First-principles data

We ran r²SCAN on LuYSi2O7 [C2] (-0.8% [001] uniaxial strain) and found that its computed smallest direct gap is 5.324 eV.

When Mo7W [P2/m] (+1.2% isotropic strain within the (100) plane) is calculated with LDA, the density of states within about 0.2 eV of the Fermi level is 0.637 states/eV per atom and the mean in-plane stress, positive in tension is 5.143 GPa.

When a two-dimensional (2D) nanosheet of BiSbSe2Te is calculated with PBE+D3(BJ), the computed smallest direct gap is 1.184 eV.

When orthorhombic perovskite rubidium niobate is calculated with PBEsol, the longest distance from Nb to its first shell of neighbours is 2.247 Å.

We ran HSE06@PBE on B2AsSb [R3m] and found that its computed band gap is 1.3 eV.

When ZrV2 [Fd-3m] (on the lattice of ZrFe2) is calculated with PBEsol, the mean distance to the nearest neighbour is 2.588 Å and the mean distance from the V site to its 6 nearest neighbours is 2.447 Å.

We ran PBEsol on SnGe2S3 [Immm] (remark: without LO-TO splitting) and found that its highest zone-center phonon is 220 cm-1.

We ran PBE+D3 on Al2GaN3 [P3m1] and found that its volume is 11 Å³/atom.

When gamma-lithium aluminium oxide (-1.6% isotropic strain within the (001) plane) is calculated with rigid-ion Morse (force field), the energy relative to the unstrained cell is 1.590 meV/atom and the mean in-plane stress, positive in tension is -1.522 GPa.

When pyrite-type silicon diphosphide is calculated with PBEsol, the density of states within about 0.4 eV of the Fermi level is 0.128 states/eV per atom.

When KCuO [I4/mmm] is calculated with PW91, the volume is 20 Å³/atom. Measurements on it find a volume of 19.82 Å³/atom (diffraction).

When Al2Ga3As3Sb2 [I-4m2] (under 3 GPa) is calculated with PBE (remark: without LO-TO splitting), the highest zone-center phonon is 366 cm-1.

When SnTiBa2O6 [P4/mmm] (-1% isotropic strain within the (110) plane) is calculated with PBE, the energy relative to the unstrained cell is 3.016 meV/atom and the mean in-plane stress, positive in tension is -3.292 GPa.

We ran revPBE on Ti2SnSrO6 [Amm2] and found that its formation energy is -2.7 eV/atom.

We ran PBE on LaTlCs2Cl6 [Fm-3m] and found that its hole mass (harmonic mean over directions) is 0.624 m_e.

When Ni2PbO3 [Cmmm] is calculated with PBEsol, the density of states within about 0.2 eV of the Fermi level is 0.642 states/eV per atom, the spin polarisation near the Fermi level is -31.70 % and the largest spin moment on one atom is 0.238 μB.

When InAuSb2 [P3m1] is calculated with PBEsol, the formation energy is 0.1 eV/atom.

We ran PBE on lithium metatantalate [P4/mbm] (remark: doubtful: it includes the strain energy of another functional's geometry) and found that its formation energy is -2.6 eV/atom. Measurements on LiTaO3 (rhombohedral, R3c) find a formation enthalpy of -1416 kJ/mol (powder, 298 K, oxide melt solution calorimetry with thermochemical cycle).

We ran PET-OMAD-S+D3(BJ) (machine-learned potential) on In3GaSe4 [P3m1] (-2% biaxial strain in the (0001) plane) and found that its volume is 26 Å³/atom.

We ran PBEsol on Sn4CuAu3 [P-3m1] (+2.4% [1-100] uniaxial strain) and found that its density of states within about 0.2 eV of the Fermi level is 0.345 states/eV per atom, its energy relative to the unstrained cell is 1.718 meV/atom and its uniaxial stress, positive in tension is 1.088 GPa.

When CuMn4AlSe8 [F-43m] is calculated with LDA, the density of states within about 0.4 eV of the Fermi level is 0.505 states/eV per atom, the spin polarisation near the Fermi level is 28.87 % and the largest spin moment on one atom is 3.886 μB.

When Ge3SiO8 [Cmmm] is calculated with HSE06+D3(BJ) (remark: doubtful: it includes the strain energy of another functional's geometry), the energy relative to the Immm order is -3.407 meV/atom.

We ran CHGNet 0.3.0 (machine-learned potential) on tetragonal tungstia [P4/ncc] (remark: doubtful) and found that its volume is 14 Å³/atom. Experiment gives WO3 (P4/ncc) a volume of 13.74 Å³/atom (diffraction).

When Al4Pt2W3 [C222] is calculated with EAM (force field) (remark: doubtful: it relaxed to a cell whose proportions differ from the given one's by over 8%), the lowest optical phonon at the zone centre (negative if imaginary) is 28.02 cm⁻¹.